Calculated properties

DFT-HSE06 predicts that Pb3Hf3N8 (Imm2) has a calculated electronic band gap of 0.64 eV.

LDA (VWN) predicts that HfSnS$_2$Se$_2$ (P2/m, No. 10) (+1.5% (100) biaxial strain) has a calculated electronic band gap of 0.00 eV.

Experimentally, MoSSe (P3m1) has an optical gap of 1.78 eV (film, 1 layer, 0 K, photoluminescence of the neutral exciton). PBE+D3(BJ) predicts that MoSSe (P3m1, No. 156) (+1.5% (0001) biaxial strain) has a calculated electronic band gap of 0.33 eV.

DFT-PBE predicts that LiAgClBr (P4/mmm, No. 123) has a calculated electronic band gap of 1.06 eV.

DFT-r2SCAN gives Ag$_{10}$Cu$_2$Sn$_3$Sb (Pm, No. 6) ([010] axis strained uniaxially by +0.8%) a calculated electronic band gap of 0.00 eV.

PBE+D2 gives Ti$_2$Ag (I4/mmm, No. 139) (P = 3 GPa) a calculated electronic band gap of 0.00 eV.

revPBE+D3(BJ) gives ordered Cd$_{0.25}$Zn$_{0.75}$F$_2$ (C2/m, No. 12) a calculated electronic band gap of 3.18 eV.

SCAN predicts that InGaAlN$_3$ (P3m1, No. 156) has a calculated electronic band gap of 1.97 eV.

DFT-PBEsol gives a two-dimensional structure of NbNI a calculated electronic band gap of 0.00 eV.

DFT-r2SCAN predicts that SnGe11 (P3m1) has a calculated electronic band gap of 0.00 eV.

DFT-r2SCAN predicts that InAlNAs (Pmm2, No. 25) has a calculated electronic band gap of 0.00 eV.

DFT-PBE gives InBi (P4/nmm) (+2.4% uniaxial strain along [001], other dimensions held) a calculated electronic band gap of 0.00 eV.

HSE03 predicts that a sheet of NbWTe3S has a calculated electronic band gap of 0.00 eV.

DFT (LDA) predicts that HfMnSi$_2$ (Pmn2$_1$, No. 31) has a calculated electronic band gap of 0.00 eV.

GFN1-xTB (tight binding) gives Mo4S3Se4Te (Cm) a calculated electronic band gap of 0.88 eV.

HSE06@PBE predicts that Zn₃SSeTe (Cm) (-2.4% uniaxial strain along [010]) has a calculated electronic band gap of 1.71 eV.

DFT-PBEsol predicts that HfW$_2$Mo$_3$N$_6$ (P$\bar{3}$m1, No. 164) (P = 8 GPa) has a calculated electronic band gap of 0.00 eV.

Measurements on Ga0.8In0.2N (alloy, P63mc) find a band gap of 2.58 eV (film, 51 nm, band-edge photoluminescence peak). DFT-r2SCAN predicts that ordered Ga$_{0.8}$In$_{0.2}$N (R$\bar{3}$m, No. 166) (constrained to the Sc$_4$InN$_5$ lattice) (remark: doubtful: the gap is so narrow that the bands may be crossed or inverted) has a calculated electronic band gap of 0.06 eV.

As measured, AlCu (body-centered orthorhombic) has a band gap of 0 eV (metallic, no gap). rSCAN gives AlCu (R-3m) a calculated electronic band gap of 0.00 eV.

DFT-PBEsol predicts that TaSTe (F-43m) (on the lattice of ReSTe) has a calculated electronic band gap of 0.00 eV.

DFT-r2SCAN predicts that YGa$_2$InN$_4$ (P2/m, No. 10) has a calculated electronic band gap of 0.67 eV.

When CdSiAs2 (I-42d) is measured, the band gap is 1.6 eV. AM05 gives chalcopyrite CdSiAs2 (I-42d) a calculated electronic band gap of 0.62 eV.

Experiment gives unstrained AlP (F-43m) a band gap of 2.45 eV (300 K, indirect absorption edge). DFT-r2SCAN predicts that zinc-blende AlP (F-43m) (+2% biaxial strain in the (001) plane) has a calculated electronic band gap of 1.70 eV.

DFT-PBEsol gives BaSrZr2O6 (Amm2) (+1.5% biaxial strain in the (100) plane) a calculated electronic band gap of 3.27 eV.

PW91 predicts that CuAl$_2$B$_6$ (C2/m, No. 12) has a calculated electronic band gap of 0.00 eV.

HSE06@PBE gives YGa3O6 (R3) (-1% biaxial strain in the (0001) plane) a calculated electronic band gap of 4.35 eV.

DFT-PBE gives HfZrTi$_2$O$_8$ (Pmm2, No. 25) a calculated electronic band gap of 2.24 eV.

HSE06@PBE predicts that ordered WSe$_{0.5}$Te$_{1.5}$ (P3m1, No. 156) has a calculated electronic band gap of 1.11 eV.

In the lab, unstrained BN (hexagonal, P63/mmc) shows a band gap of 6.0 eV. DFT-PBEsol predicts that BN (boron nitride) (Fmm2, No. 42) (-1.2% (010) biaxial strain) has a calculated electronic band gap of 3.37 eV.

DFT-PBE gives alpha-molybdenum disilicide (I4/mmm, No. 139) (P = 8 GPa) a calculated electronic band gap of 0.00 eV.

Experimentally, unstrained InGaO3 (β-Ga2O3 type, C2/m) has a band gap of 3.3 eV (approximate). DFT-HSE06 gives InGaO$_3$ (R$\bar{3}$, No. 148) ([1$\bar{1}$00] axis strained uniaxially by -0.8%) a calculated electronic band gap of 3.14 eV.

HSE06@PBE predicts that Zn2SnGeO6 (R3) (-3% biaxial strain in the (0001) plane) has a calculated electronic band gap of 3.07 eV.